DFT results

Calculations on Fe2PdPt3Ni2 in Pmmm with EAM (force field) yield an average volume per atom of 12.8 Å³ per atom.

With PBE+D3(BJ), we obtain for Ga1 In3 S1 Se3 in P3m1, #156 (+1% biaxial strain in the (0001) plane, other dimensions held) a ⟨d_NN⟩ of 2.597 Å, a shortest bond length from In to its first coordination sphere of 2.556 Å and a maximum first-shell bond length around indium of 2.792 Å.

With PBEsol, we obtain for ordered Ga₁.₅Al₀.₅O₃ in R3, #146 (+1.5% uniaxial strain along [0001]) an average volume per atom of 9.5 Å³ per atom.

With PBEsol, we obtain for Al1 Ga1 P1 Sb1 in R3m, #160 (+3% biaxial strain in the (10-10) plane) a strain component in the direction normal to (101̄0) of -1.856 %.

With PET-OMat-S (machine-learned potential), we obtain for Al2 C1 Ge1 Mg1 in P3m1, #156 (-2.4% uniaxial strain along [0001]) an average volume per atom of 15.5 Å³ per atom.

With PBEsol, we obtain for Fe4RhCo3 in P4/mmm (-3.6% biaxial strain in the (001) plane) a lattice parameter along the a axis of 3.869 Å, a c-axis lattice parameter of 6.057 Å, a ρ of 9.212 g/cm^3, a ⟨d_NN⟩ of 2.436 Å, a shortest bond length from Co to its first coordination sphere of 2.415 Å and a maximum first-shell bond length around cobalt of 2.500 Å.

With PBE, we obtain for PtNi3 in C2/m (-0.5% uniaxial strain along [001]) a maximum first-shell bond length around nickel of 2.649 Å and an average lateral strain of 0.154 %.

Calculations on galena (PbS) in Fm-3m with PBEsol yield a bulk modulus K of 60 GPa. In the lab, PbS (Fm-3m) shows a bulk modulus of 59.33 GPa (rock salt, single crystal, from stiffness constants).

Calculations on AlB2-type chromium diboride (at 16 GPa) with r2SCAN (remark: doubtful) yield an average volume per atom of 7.4 Å³ per atom. In the lab, CrB2 (P6/mmm) at ambient pressure shows a volume of 7.82 Å³/atom (diffraction).

With HSE06, we obtain for Fe2 Na1 S4 in P2/m, #10 a net spin moment of 0.43 μB per atom.

With SevenNet-0 (machine-learned potential), we obtain for AgCu5Sn2 in Pm (remark: without LO-TO splitting) a highest phonon wavenumber at q = 0 (without LO–TO splitting) of 196 1/cm.

Calculations on ordered Sn₀.₂Si₀.₈C in R3m, #160 with PET-OMAD-S+D3(BJ) (machine-learned potential) yield a C44 of 115.0 GPa, a Poisson's ratio (Voigt–Reuss–Hill average) of 0.207, a Vickers hardness predicted by an empirical model of 21.80 GPa, a speed of sound (longitudinal, polycrystalline) of 9.514 km s⁻¹, a polycrystalline shear wave velocity of 5.783 km s⁻¹ and a Debye temperature (elastic) of 850.3 K.

With r2SCAN, we obtain for a two-dimensional crystal of Se1 Te1 W1 (+1.5% biaxial strain in its plane) (remark: doubtful) an E_vac − E_VBM of 4.81 eV.

With LDA, we obtain for Ag1 Br1 In1 P1 in P2/m, #10 (at 3 GPa) a mean density of states in a window of roughly ±0.4 eV centred on E_F of 0.281 states/eV per atom.

With PBEsol+D3, we obtain for Cd1 S1 Se4 in Pmn2₁, #31 an average electron effective mass of 0.52 m0.

Calculations on a two-dimensional crystal of Ge1 S1 Se1 (+3% biaxial strain in its plane) with LDA yield a computed E_g^dir of 0.692 eV.

With r2SCAN, we obtain for Co2 In1 Sb1 in P2₁, #4 (-1.5% uniaxial strain along [001]) (remark: doubtful: the average over energy may be far from the value at the Fermi level itself, and can even change the other way) a mean density of states in a window of roughly ±0.2 eV centred on E_F of 0.565 states/eV per atom.

With PBEsol, we obtain for Mn1 O8 Sr3 V1 in R3m, #160 (+3% biaxial strain in the (0001) plane) an average electron effective mass of 1.80 m0.

Calculations on La2 Ni1 O6 Sn1 in Fm3̄m, #225 (at 10 GPa) with HSE06 yield a maximum atom-resolved spin moment of 1.676 μB.

With vdW-DF-C09, we obtain for S4 Sn1 Ti1 in I4̄m2, #119 a computed energy band gap of 0.20 eV.

Calculations on Al12 Nb1 Ta2 Ti1 in Pmmm, #47 (+6.75% shear strain between [010] and [001]) with PET-MAD-S 1.6 (machine-learned potential) yield a strain energy of 23.53 meV atom⁻¹ and a stress in shear of 7.047 GPa.

Calculations on Cd2SSe in R3m (+1% biaxial strain in the (0001) plane) with Stillinger-Weber (force field) yield a lowest optical phonon frequency at Γ (imaginary shown as negative) of 84.37 1/cm.

With PBE, we obtain for Cu5 W1 in P6₃22, #182 (at 9 GPa) a mean density of states in a window of roughly ±0.4 eV centred on E_F of 0.652 states/eV per atom.

With PBE, we obtain for Bi1 P1 Se4 in Cm, #8 a formation enthalpy of 0.00 eV per atom.

Calculations on Sc2GaAlO6 in P-6m2 (at 16 GPa) with LDA yield a m_h* (harmonic average over directions) of 1.050 m0.

Calculations on ilmenite-type manganese metastannate in R3̄, #148 (at 12 GPa) with PBE0 yield a net spin moment of 0.00 μB per atom.

Calculations on dhcp aluminum (at 6 GPa) with optB88-vdW yield a lowest optical phonon frequency at Γ (imaginary shown as negative) of 76.56 1/cm.

Calculations on N7 Nb5 Ta1 Ti1 in I4mm, #107 (at 2 GPa) with PBEsol yield a mean density of states in a window of roughly ±0.4 eV centred on E_F of 0.444 states/eV per atom.

With PET-OMat-S (machine-learned potential), we obtain for ordered In₀.₅Ga₀.₅P in P3m1, #156 a G_Hill of 37.23 GPa, a Young's modulus (Voigt–Reuss–Hill average) of 93.87 GPa, a C11 of 116.3 GPa, a C12 of 45.33 GPa, a C13 of 29.61 GPa and a C33 of 147.0 GPa.

With PET-OMAD-S (machine-learned potential), we obtain for LaLuAl2O6 in R32 (+1% biaxial strain in the (0001) plane) an average volume per atom of 10.7 Å³ per atom.

Calculations on AlSe (aluminum monoselenide) in C2/m, #12 with r2SCAN+D3(BJ) yield a mean bond length between the Al site and its 4 nearest neighbours of 2.484 Å.

With LDA, we obtain for a two-dimensional crystal of Se2 Sn1 Te2 Zr1 a WF of 5.78 eV.